Crystal & Symmetry & System & experiment & Method & Remark & Result \\
\hline
HLiNb₂O₆ & R3, No. 146 & - & - & DFT-PBEsol & - & ΔH_f -2.30 eV per atom \\
CuGaO₄Si & Cc, No. 9 & - & - & DFT-PBE & - & atomic volume 11.8 Å³/atom \\
Li2PbO2 & C2/c & - & - & MACE-MPA-0 (machine-learned potential) & - & minimum optical phonon frequency ω_min at the Γ point (imaginary modes negative) -130.0 cm^-1 \\
B₃N₄Sc & Imm2, No. 44 & 3 GPa & - & rVV10 & - & a-axis length 2.650 Å; unit-cell edge length b 9.099 Å; c 6.246 Å; D_calc 2.942 g/cm3; average nearest-neighbor distance 1.497 Å \\
rock-salt CaS & Fm-3m & +1.2% biaxial strain in the (111) plane & unstrained CaS (NaCl type, Fm-3m): smallest direct gap 5.34 eV (single crystal, 2 K, direct gap at X point) & GW (G0W0 from PBE) & - & computed minimum direct energy gap 5.046 eV \\
NbSeI2 & - & sheet & - & DFT-r2SCAN & - & electron affinity 4.57 eV \\
Au₃InO₂ & R3̄m, No. 166 & - & - & SevenNet-0 (machine-learned potential) & doubtful: it relaxed to a cell whose proportions differ from the given one's by over 8% & minimum optical phonon frequency ω_min at the Γ point (imaginary modes negative) -40.84 cm^-1 \\
Al₃As₂Sb & P3m1, No. 156 & biaxially strained by +1.5% in the (101̄0) plane & - & DFT-HSE06 & - & computed minimum direct energy gap 1.278 eV \\
MoS₄Sn & Cm, No. 8 & biaxially strained by -4.5% in the (100) plane & - & PBE+D3(BJ) & - & computed energy band gap 0.00 eV \\
HfO₈SiTiZr & P2, No. 3 & biaxially strained by -1% in the (100) plane & - & DFT-r2SCAN & - & E_strained − E_unstrained 1.952 meV atom⁻¹; mean in-plane stress σ_∥ (positive = tensile) -2.416 GPa \\
MgPbSSe & R3m, No. 160 & - & - & DFT-PBE & - & electron effective mass 0.28 m_e \\
O₂TeY₂ & I4/mmm, No. 139 & - & - & DFT-PBE & - & electron effective mass 1.95 m_e \\
NbS₈W₃ & Pmm2, No. 25 & biaxially strained by +2.4% in the (010) plane & - & r2SCAN+D3(BJ) & - & DOS near E_F (about ±0.4 eV) 0.204 states/eV per atom; E_strained − E_unstrained 18.23 meV atom⁻¹; mean in-plane stress σ_∥ (positive = tensile) 6.484 GPa \\
Rh₂Sn & Pnma, No. 62 & uniaxially strained by +2% along [010] & - & PET-OMat-S (machine-learned potential) & - & E_strained − E_unstrained 2.817 meV atom⁻¹; uniaxial tensile stress (negative in compression) 2.820 GPa \\
Li2InCl5 & I4/m & - & - & DFT (LDA) & - & atomic volume 20.5 Å³/atom \\
CaIn₂ & Fd3̄m, No. 227 & - & - & DFT-r2SCAN & - & D_calc 5.532 g/cm3; average nearest-neighbor distance 3.235 Å; a-axis length 8.652 Å; average In-site bond length (6 nearest neighbors) 3.059 Å \\
L12 Ni₃Pt & Pm3̄m, No. 221 & - & a = 3.67 Å (cP4) & DFT-PBE & - & D_calc 12.62 g/cm3; average nearest-neighbor distance 2.585 Å; a-axis length 3.655 Å; average Pt-site bond length (12 nearest neighbors) 2.585 Å \\
Fe₂PSbSe₆ & - & 2D slab & - & DFT-r2SCAN & - & net magnetic moment μ 0.20 μB/atom \\
MoS₆W₂ & P3m1, No. 156 & - & - & r2SCAN+D3(BJ) & - & minimum optical phonon frequency ω_min at the Γ point (imaginary modes negative) 21.85 cm^-1 \\
GaTh & Pnma, No. 62 & uniaxially strained by +0.75% along [001] & unstrained GaTh (Pnma): volume 25.58 Å³/atom (diffraction) & DFT-PBEsol & - & atomic volume 24.8 Å³/atom \\
CTa & P6₃/mmc, No. 194 & - & - & LAK & - & DOS near E_F (about ±0.2 eV) 0.390 states/eV per atom; mean magnitude of the group velocity on the Fermi surface 6.747 10⁵ m/s \\
Co₅Ge₆RuZr & Cmm2, No. 35 & - & - & DFT-PBEsol & - & largest Zr–ligand distance in the first coordination shell 3.225 Å \\
AlInS₃ & P6₃/mmc, No. 194 & uniaxially strained by -1% along [112̄0] & - & DFT (LDA) & doubtful: the k-points may have missed a band edge, or a crossing of bands & computed energy band gap 1.07 eV \\
KO₆SeTe & Imma, No. 74 & - & - & DFT-PBE & - & ΔH_f -0.93 eV per atom \\
AsGaInP & P3m1, No. 156 & - & - & PET-OMAD-S (machine-learned potential) & - & atomic volume 24.1 Å³/atom \\
CoF₂Li₂O & P4/nmm, No. 129 & - & - & PBE+U & - & maximum local spin moment 2.730 μB \\
AlBP₂ & P3m1, No. 156 & - & - & DFT-PBE & - & atomic volume 16.1 Å³/atom \\
Al₃FeNi₃Zn & P4mm, No. 99 & - & - & SCAN & - & DOS near E_F (about ±0.2 eV) 0.454 states/eV per atom \\
ILi₃S & R3, No. 146 & - & - & r2SCAN+D4 & - & elastic stiffness c13 17.97 GPa; elastic stiffness c33 51.35 GPa; elastic stiffness c44 16.89 GPa; Hill-averaged Poisson ratio 0.241; polycrystalline longitudinal sound velocity 4.207 km/s; transverse elastic wave velocity in the polycrystal 2.457 km/s \\
B₃GaN₃P & P3m1, No. 156 & lattice fixed to that of AlB₃N₃P & - & r2SCAN+rVV10 & - & electron effective mass 0.42 m_e \\
BiO₄Y & I4₁/amd, No. 141 & - & - & DFT-PBE & doubtful & average ε_∞ 5.939; direction-averaged n(0) 2.437 \\
O₄TiV & I4̄m2, No. 119 & biaxially strained by +0.75% in the (110) plane & - & DFT-PBEsol & - & a-axis length 3.744 Å; c 9.443 Å; D_calc 4.086 g/cm3; average nearest-neighbor distance 1.912 Å; smallest first-neighbour distance of vanadium 1.904 Å; largest V–ligand distance in the first coordination shell 1.932 Å \\